Computed values

With r2SCAN meta-GGA, we obtain for Ta3Pt4C (tantalum platinum carbide) [P21/m] a formation energy of -0.73 eV per atom.
With r²SCAN+rVV10, we obtain for ZnSeF6 [P-31c] a formation energy of -2.12 eV per atom.
With r²SCAN+U, we obtain for AlMoO3 (aluminum molybdenum oxide) [R-3] a formation energy of -2.64 eV per atom.
Calculations on HfTi3O5 (hafnium titanium oxide) [P3] with r²SCAN+U yield a formation energy of -2.88 eV per atom.
Calculations on Sr4CoFeN4 [P21/m] with r2SCAN meta-GGA yield a formation energy of -0.71 eV per atom.
With r2SCAN meta-GGA, we obtain for FeSiAsTe [P1] a formation energy of 0.09 eV per atom.
Calculations on LaY2H6 [I4/mmm] with r2SCAN meta-GGA yield a formation energy of -0.77 eV per atom.
With HSE06+D3, we obtain for KMgZnSbTe [Pnma] a formation energy of -0.67 eV per atom.
With r²SCAN+U, we obtain for LiMnRhO4 (lithium manganese rhodium oxide) [P3121] a formation energy of -1.74 eV per atom.
Calculations on Sr3Ni8B8 (strontium nickel boride) [C2/m] with r2SCAN meta-GGA yield a formation energy of -0.34 eV per atom.
With r2SCAN meta-GGA, we obtain for the Sc-Ir-Zn-Ga compound ScIrZnGa [F-43m] a formation energy of -0.67 eV per atom.
With r2SCAN meta-GGA, we obtain for Ba2CoAs2 [Ibam] a formation energy of -0.93 eV per atom.
With r²SCAN+rVV10, we obtain for Fe2NbSb (iron niobium antimonide) [P-4m2] a formation energy of -0.13 eV per atom.
With r2SCAN meta-GGA, we obtain for the Mn-Ir-Pd-Cu compound Mn4Ir2Pd5Cu [P4/mmm] a formation energy of -0.25 eV per atom.
With r2SCAN meta-GGA, we obtain for Th11Os8Ta2B2O20 [P4/mmm] a formation energy of -3.01 eV per atom.
Calculations on CuAsS [Imm2] with r2SCAN meta-GGA yield a formation energy of -0.17 eV per atom. In the lab, CuAsS (Pnma) shows a formation enthalpy of -64.3 kJ/mol, or -0.222 eV per atom (at 298 K, by electromotive force measurements).
With HSE06 hybrid DFT, we obtain for La2FeMoO6 [P21/c] a formation energy of -2.70 eV per atom.
Calculations on Y2NbO5 [C2/m] with r2SCAN meta-GGA yield a formation energy of -3.52 eV per atom.
With r2SCAN meta-GGA, we obtain for triberyllium dinitride (Be3N2) [P-3m1] a formation energy of -0.99 eV per atom. Experimentally, Be3N2 (Ia-3) has a formation enthalpy of -558.6 kJ/mol (298 K).
With r²SCAN+U, we obtain for Cu8Cr4Ge7O24 [P-3m1] a formation energy of -1.58 eV per atom.
Calculations on Ta4N (tantalum nitride) [I4/mmm] with r2SCAN meta-GGA yield a formation energy of -0.58 eV per atom.
Calculations on Nb3C (niobium carbide) [P21/m] with r2SCAN meta-GGA yield a formation energy of -0.42 eV per atom.
Calculations on Ba2RhNbO6 (barium rhodium niobium oxide) [Fm-3m] with r2SCAN meta-GGA yield a formation energy of -2.67 eV per atom.
Calculations on the La-Mo-Ga compound LaMoGa [Pmmn] with r2SCAN meta-GGA yield a formation energy of -0.43 eV per atom.